Computed values

Mn5Ni4Be2Sb (space group P4/mmm) / r2SCAN+rVV10 (remark: the magnetic order is undecided) / maximum local magnetic moment: 3.81 μB / magnetization: 0.00 T / magnitude of the spin polarization at the Fermi level: 0.0 % / FM stabilisation energy against the most favourable competing order: -65 meV per magnetic atom
Cr5ReB3 (space group #46) / r²SCAN / maximum local magnetic moment: 1.00 μB / magnitude of the spin polarization at the Fermi level: 1 % / FM stabilisation energy against the most favourable competing order: -1.5 meV per magnetic atom
Sr2ZrReO6 (space group #26) / r²SCAN / maximum local magnetic moment: 1.21 μB / magnetization: 0.00 T / FM stabilisation energy against the most favourable competing order: -431.4 meV per magnetic atom
Mn2O3 (space group Pbcn) / r2SCAN+U / maximum local magnetic moment: 3.30 μB / magnetization: 0.00 T / FM stabilisation energy against the most favourable competing order: -11 meV per magnetic atom [measured: Mn2O3 (Pbca): ordered moment 4.2 μB (for Mn, 2 K, neutron powder diffraction)]
Na2CrN2 (space group Ibam) / r²SCAN / maximum local magnetic moment: 1.12 μB / magnetization: 0.00 T / FM stabilisation energy against the most favourable competing order: -116 meV per magnetic atom
Cr3WO6 (space group #146) / HSE06 / maximum local magnetic moment: 2.52 μB / magnetization: 0.00 T
LaMn2GeN (space group #63) / r²SCAN / maximum local magnetic moment: 3.10 μB / magnetization: 0.00 T / FM stabilisation energy against the most favourable competing order: -243 meV per magnetic atom
RuVO5 (space group #9) / r2SCAN+U / maximum local magnetic moment: 1.00 μB / magnetization: 0.00 T / FM stabilisation energy against the most favourable competing order: -144 meV per magnetic atom